formula & space group & system & method & remark & result & experiment \\
\hline
Ba$_2$TiRuO$_6$ & Fm$\bar{3}$m & - & DFT-PBE & - & lattice constant a 8.047 Å; density 6.624 g/cm³; mean distance to the nearest neighbour 2.172 Å & - \\
HfZrTi$_2$O$_8$ & Cm & -3% uniaxial strain along [010] & DFT-r2SCAN & - & lattice constant a 12.89 Å; lattice constant b 3.753 Å; lattice constant c 6.812 Å; density 5.222 g/cm³; mean distance to the nearest neighbour 1.893 Å; shortest distance from Ti to its first shell of neighbours 1.748 Å & - \\
HfS2 & P21/c & - & HSE06@PBE & - & theoretical band gap 1.85 eV & HfS2 (1T octahedral layered, P-3m1): band gap 1.96 eV \\
AuAg2In2 & Aea2 & at 2 GPa & DFT-r2SCAN & - & volume 20.8 Å³ per atom & - \\
NaLi$_2$CuTiSe$_4$ & P$\bar{4}$2m & -3% biaxial strain in the (001) plane, other dimensions held & DFT-PBE & doubtful & hole mass (harmonic mean over directions) 1.463 m_e & - \\
magnesium hafnate & R3c & - & DFT-PBE & - & volume 11.6 Å³ per atom & - \\
SrHg & Pm$\bar{3}$m & - & DFT-PBE & - & density of states within about 0.2 eV of the Fermi level 0.658 states/eV per atom; mean Fermi velocity 6.151 10⁵ m/s & - \\
RuFe & Cm & - & MACE-MPA-0 (machine-learned potential) & without LO-TO splitting & highest zone-center phonon 208 cm⁻¹ & - \\
BaSrCu$_4$O$_4$ & I$\bar{4}$m2 & - & MS2 & doubtful: it includes the strain energy of another functional's geometry & formation energy -1.39 eV per atom & - \\
Ba2PbZr3O9 & P4/mmm & at 10 GPa & DFT-PBEsol & - & volume 13.7 Å³ per atom & - \\
CuBrCl & - & sheet & DFT-PBEsol & without LO-TO splitting & highest zone-center phonon 308 cm⁻¹ & - \\
LiAg$_2$Cd & Fm$\bar{3}$m & - & DFT-PBE & - & lowest optical phonon at the zone centre (negative if imaginary) 84.31 cm⁻¹ & - \\
MgZn4S5 & R3m & - & PBE0 & - & theoretical band gap 4.15 eV & - \\
Li6O2ClBr & P4/mmm & - & GW (G0W0 from PBE) & - & theoretical smallest direct gap 6.683 eV & - \\
boron nitride & - & sheet & r2SCAN+D4 & - & theoretical smallest direct gap 5.376 eV & - \\
scandium orthoaluminate & C2/m & - & DFT-PBE & doubtful & hole mass (harmonic mean over directions) 2.272 m_e & - \\
KAu$_3$S$_2$ & C2/m & +0.75% uniaxial strain along [001] & DFT-r2SCAN & - & longest distance from S to its first shell of neighbours 2.340 Å & - \\
Y$_2$ScInN$_4$ & R3m & +2.4% biaxial strain in the (11-20) plane & DFT-PBEsol & - & lattice constant a 3.402 Å; lattice constant c 33.01 Å; density 6.041 g/cm³; mean distance to the nearest neighbour 2.347 Å; shortest distance from N to its first shell of neighbours 2.283 Å; longest distance from N to its first shell of neighbours 2.469 Å & - \\
InGaSb$_2$ & P3m1 & - & DFT-PBEsol & doubtful & density of states within about 0.2 eV of the Fermi level 0.029 states/eV per atom & - \\
CdSiSe2 & P-6m2 & - & rev-vdW-DF2 & - & volume 25.4 Å³ per atom & - \\
alpha-PbO2-type germanium(IV) oxide & - & - & DFT-PBEsol & - & shear modulus (Hill average) 133.3 GPa; Young's modulus (Hill average) 337.6 GPa; Poisson's ratio (Hill average) 0.266; longitudinal speed of sound in a polycrystal 8.163 km/s; transverse speed of sound in a polycrystal 4.610 km/s & GeO2 (amorphous): Young's modulus 43 GPa, longitudinal speed of sound 3.61 km/s (290 K), transverse speed of sound 2.21 km/s (290 K); GeO2 (amorphous, vitreous): shear modulus 18.1 GPa (298 K), Poisson's ratio 0.19 (77 K) \\
nickel(II) metavanadate & P$\bar{1}$ & -2% uniaxial strain along [001] & PET-OMat-S (machine-learned potential) & - & energy relative to the unstrained cell 1.908 meV/atom; uniaxial stress, positive in tension -2.639 GPa & - \\
CdZnSeTe & R3m & - & MACE-MPA-0 (machine-learned potential) & - & volume 29.8 Å³ per atom & - \\
Ga$_4$P$_2$SbAs & Cm & +2.4% biaxial strain in the (001) plane & PBE0@PBE & - & theoretical band gap 1.41 eV & - \\
B2 YRh & Pm$\bar{3}$m & at 4 GPa & MACE-MPA-0 (machine-learned potential) & - & volume 19.6 Å³ per atom & YRh (Pm-3m) at ambient pressure: volume 19.77 Å³/atom (diffraction) \\
monoclinic VPtSe₄ & C2/m, #12 & - & PBE+D3(BJ) & - & magnetic moment 0.20 μB per atom & - \\
Ca$_2$Co$_2$O$_5$ & Pbam & - & DFT-PBEsol & - & volume 10.8 Å³ per atom & Ca2Co2O5 (Pbcm): volume 12.01 Å³/atom (300 K, diffraction) \\
Ba$_2$TiSnO$_6$ & P4/mmm & +1.5% biaxial strain in the (001) plane & DFT-PBE & - & lattice constant a 4.181 Å; lattice constant c 8.118 Å; density 6.286 g/cm³; mean distance to the nearest neighbour 2.204 Å; shortest distance from Ba to its first shell of neighbours 2.869 Å; longest distance from Ba to its first shell of neighbours 2.959 Å & - \\
cassiterite (tin(IV) oxide) & - & +2% biaxial strain in the (001) plane & WC & - & theoretical smallest direct gap 0.408 eV & SnO2 (P42/mnm): band gap 3.6 eV (n-type) \\
MgHg$_2$SeTe$_2$ & P3m1 & on the lattice of MgCd2SeTe2 & DFT-r2SCAN & - & elastic constant C44 11.92 GPa; Poisson's ratio (Hill average) 0.365; longitudinal speed of sound in a polycrystal 3.078 km/s; transverse speed of sound in a polycrystal 1.419 km/s; elastic Debye temperature 149.3 K & - \\
Nb$_3$TiO$_8$ & C2/m & - & MACE-MPA-0 (machine-learned potential) & - & volume 11.9 Å³ per atom & - \\
nickel monoantimonide & F$\bar{4}$3m & - & DFT-r2SCAN & - & volume 22.6 Å³ per atom & NiSb (P63/mmc): volume 17.22 Å³/atom (diffraction) \\